monoclinic BiScO4 (P2/c); the study of doping limits (r²SCAN+rVV10, against HSE06's band edges); n-type pinning energy below the CBM: 0.07 eV; lowest Fermi level attainable by p-type doping, referenced to the VBM: 1.60 eV
orthorhombic Hf2AgN (Cmcm); r2SCAN; volume: 15.6 Å³ per atom
monoclinic Sc2Ti2N3 (C2/m), (31-1) surface; r2SCAN (remark: on (31−1), next to Sc and Ti); r²SCAN co-adsorption energy of adjacent H2O fragments: -3.13 eV
monoclinic HfSnO4 (P2/c); r2SCAN; enthalpy of formation: -2.82 eV/atom
full-Heusler Ru2VGa; PBEsol; bulk modulus K: 264 GPa
tetragonal VBe16Ge15As32 (P-4); r²SCANh; calculated band gap E_g: 0.83 eV
Sr3La(CN2)2F5 (Cm), (11-2) surface; r2SCAN (remark: may be polar); E_surf: 1.01 J m-2
monoclinic ordered Pb4ZnHf0.25Ti0.75Nb2O12 (Cm); r2SCAN; magnetic moment: 0.00 μB per atom
Li3VO4 (Pmn21); r²SCAN+rVV10; density: 2.73 g cm⁻³; formation energy with respect to competing phases: -147 meV/atom; cohesive energy (E_coh): 5.22 eV/atom
monoclinic NiRhAs6 (C2/m), (100) surface, spin polarization neglected; r²SCAN+rVV10; work function Φ: 5.13 eV
NaCl-type cesium fluoride; r2SCAN; volume: 27.1 Å³ per atom; vs measured: volume 27.11 Å³/atom (diffraction)
orthorhombic antimony selenide; r²SCAN+rVV10; volume: 27.8 Å³ per atom; vs measured: volume 26.92 Å³/atom (diffraction)